Computed values

Crystal  Space group  System  Functional  Remark  Result  observed
2H-molybdenum ditelluride  -  +4.5% biaxial strain in the (0001) plane  rev-vdW-DF2  -  lattice parameter along the a axis 3.693 Å; lattice parameter c 13.75 Å; crystal density 7.183 g cm⁻³; mean NN distance 2.765 Å; distance from molybdenum to the closest atom in its first coordination shell 2.765 Å; distance from molybdenum to the furthest atom in its first coordination sphere 2.765 Å  unstrained MoTe2 (2H, P63/mmc): a = 3.521, c = 13.966 Å (XRD); unstrained MoTe2 (P63/mmc): density = 7.7 g/cm³
ZrMoN2  P-3m1  at 2.5 GPa  PBEsol  -  relative volume change -0.824 %  -
HfTiNb2N4  Pmm2, #25  +1.5% biaxial strain in the (001) plane, other dimensions held  PBEsol  -  calculated energy gap 0.00 eV  -
BaPbSn2O6  P4/mmm  -  r2SCAN+rVV10  doubtful  directional harmonic mean hole mass ⟨1/mh*⟩⁻¹ 1.428 m_0  -
Al4PSb3  Pmm2, #25  -  PBE+D3  -  atomic volume 27.2 Å^3/atom  -
CuAlAsCl  R3m, #160  +2.4% biaxial strain in the (0001) plane  PBEsol+U  -  directional harmonic mean hole mass ⟨1/mh*⟩⁻¹ 0.288 m_0; total energy per atom referenced to zero strain 8.663 meV per atom; average of the two in-plane principal stresses (tension taken as positive) 2.689 GPa  -
HgTe  P3221  at 1 GPa  GW (G₀W₀@PBE)  -  calculated energy gap 0.87 eV  HgTe (zincblende, F-43m) at ambient pressure: band gap = 0.0 eV (298 K, zero-gap, direct)
SnGe2N4  P21/m, #11  -1.5% biaxial strain in the (100) plane  PBEsol  -  calculated lowest direct bandgap 1.209 eV  -
cristobalite-type aluminium phosphate  I-4, #82  -  BLYP  -  compression modulus 23 GPa  AlPO4 (berlinite, P3121): bulk modulus = 36 GPa (single crystal, isothermal, pressure derivative assumed 4, static compression)
GaP  F-43m  on the lattice of InP  PET-OMAD-S (machine-learned potential)  -  G_VRH 35.15 GPa; Young's modulus E in the Hill approximation 68.98 GPa; stiffness matrix element C11 62.85 GPa; stiffness matrix element C12 1.81 GPa; stiffness matrix element C44 38.63 GPa; ν (Hill average) -0.019  unstrained GaP (zincblende, F-43m): shear modulus = 58 GPa (isotropic polycrystal average), Young's modulus = 142.9 GPa (isotropic polycrystal average), Poisson's ratio = 0.307
SnSi3Ge4  Amm2, #38  -2.4% biaxial strain in the (010) plane  PBE  -  distance from tin to the furthest atom in its first coordination sphere 2.595 Å; out-of-plane strain ε⊥ for the (010) orientation 1.308 %  -
Na3In2CoO6  C2/m  -  LAK  doubtful  me* 3.40 m_0  -
YIn3O6  R3, #146  -  LDA  -  me* 0.25 m_0  -
Co2Pd  I4/mcm  on the lattice of Co2Cu  PBEsol  -  mean NN distance 2.156 Å; Pd-site bond length averaged over the 10 nearest neighbours 2.388 Å  -
PdIr3GeSi  Pmma, #51  -  MACE-MPA-0 (machine-learned potential)  -  ΔEf -0.21 eV/atom  -
CsRbF2  P4/mmm, #123  -  PET-MAD-S 1.6 (machine-learned potential)  -  stiffness matrix element C44 8.35 GPa  -
Zn6S3SeTe2  P3m1, #156  +0.8% biaxial strain in the (0001) plane  PBE  -  me* 0.14 m_0  -
CoNi4Si10  R-3m, #166  at 9 GPa  PBE  -  calculated energy gap 0.00 eV  -
MgZn4O5  C2/m, #12  -  HSE06@PBE  -  calculated energy gap 3.24 eV  Zn0.8Mg0.2O (alloy, wurtzite, P63mc): optical gap = 3.75 eV (film, 300 K, nominal composition, Mg fraction 0.1725 by EDX, Tauc plot of absorption)
TaNb2VO10  Pm, #6  +1.5% uniaxial strain along [100]  PBE+D3(BJ)  doubtful  me* 1.45 m_0  -
RuCoNiSi6  P3m1, #156  +3% biaxial strain in the (0001) plane  revTPSS  -  DOS within ~0.2 eV of EF 0.369 states/eV per atom  -
wurtzite indium(III) phosphide  -  -  PBEsol  -  compression modulus 67 GPa  InP (zincblende, F-43m): bulk modulus = 71.1 GPa (ultrasonic)
MnFe2Al  I4/mmm, #139  -  r2SCAN  -  maximum spin magnetic moment on a single atom 3.493 μ_B  -
BeZnS2  P3m1  -  PBEsol  -  minimum optical phonon frequency ω_min at the Γ point (imaginary modes negative) 107.4 1/cm; relative permittivity εr (electronic contribution, averaged over directions) 5.693; orientationally averaged refractive index in the long-wavelength limit 2.386  -
InGaAsSb  Pmm2, #25  -  PBEsol+D3(BJ)  -  atomic volume 28.1 Å^3/atom  -
InAl4Sb5  R3m, #160  -  PBE0  -  calculated lowest direct bandgap 2.188 eV  -
marcasite-type iron diselenide  -  -1.5% uniaxial strain along [001]  PBE  doubtful  minimum optical phonon frequency ω_min at the Γ point (imaginary modes negative) 143.6 1/cm  -
Al2ZrO5  Cmcm, #63  +3% biaxial strain in the (001) plane, other dimensions held  r2SCAN  -  me* 1.37 m_0  -
TiAl (titanium aluminide)  P-6m2, #187  +3% biaxial strain in the (0001) plane, other dimensions held  PBEsol  -  DOS within ~0.2 eV of EF 1.362 states/eV per atom; mean magnitude of the group velocity on the Fermi surface 2.837 10⁵ m/s; total energy per atom referenced to zero strain 21.85 meV per atom; average of the two in-plane principal stresses (tension taken as positive) 6.374 GPa  -
HfVO4  P21/c, #14  -  r2SCAN  -  spin polarization near the Fermi level 99.66 %; maximum spin magnetic moment on a single atom 1.020 μ_B  -
CdCl2 (cadmium(II) chloride)  R-3m, #166  +1.5% shear strain between [1-100] and [0001]  rev-vdW-DF2  -  minimum optical phonon frequency ω_min at the Γ point (imaginary modes negative) 126.3 1/cm  -
CdPbSSe  P3m1, #156  -  revPBE  -  calculated energy gap 1.17 eV  -